Rb2LiAsS4 (I-42m) was studied in r²SCAN+rVV10, where its V/N equals 25.4 Å³ per atom.
Pb7Te6I2 (P1) was studied in GGA-PBEsol, where its E_f equals -0.39 eV per atom.
Within r²SCAN, As2P2Te (P212121) is found to have a density of 3.91 g/cm^3 and a cohesive energy of 2.92 eV per atom.
Within GGA-PBE, WOsB4 (Pmma) is found to have a density of 12.44 g/cm^3, a cohesive energy of 7.31 eV per atom and a D(EF) of 0.20 per eV per atom.
Within r²SCAN, NeBe3AlF9 (R32) is found to have an E_f of -3.34 eV per atom.
Within r²SCAN+rVV10, AgBiCdO4 (P2/m) (spin-unpolarized) is found to have a V/N of 15.6 Å³ per atom.
Within r²SCAN, YRh2B (P6222) is found to have an E_f of -0.78 eV per atom.
caesium telluride (Cs2Te) (P63/mmc) was studied in r²SCAN, where its E_f equals -1.22 eV per atom. In experiments on Cs2Te (Pnma), the formation enthalpy is -363 kJ/mol (at 298.15 K, by solution calorimetry).
r-BS (R-3m) was studied in r²SCAN, where its V/N equals 14.5 Å³ per atom.
Within GGA-PBE, ThCr2Si2-type BaPd2As2 is found to have a V/N of 21.7 Å³ per atom.
MnSi(BO3)2 (R-3) (start: r²SCAN) was studied in DFT (r²SCAN), where its energy gap Eg of the r²SCAN calculation used as input to G₀W₀ equals 3.94 eV.
Na2CaC4 (P-4m2) was studied in r²SCAN, where its density equals 1.31 g/cm^3 and its formation energy ΔEcp relative to the most competing phases equals 301 meV per atom.
Within GGA-PBE, Heusler Mn2VAl (Fm-3m) is found to have an E_f of -0.29 eV per atom.
Within r²SCAN, Rb2Hg7 (P-3m1) is found to have a bulk modulus B0 of 17 GPa.
ordered AgI0.5Br0.5 (P4/mmm) was studied in AFQMC on cohesion (with the RPA's size correction), where its cohesive energy from auxiliary-field quantum Monte Carlo equals 2.55 eV per atom and its ratio of the correlation contribution to the total cohesive energy equals 47 %.
Within HSE, Li3AlSiO5 (P21) is found to have a calculated direct gap Eg^dir of 6.90 eV.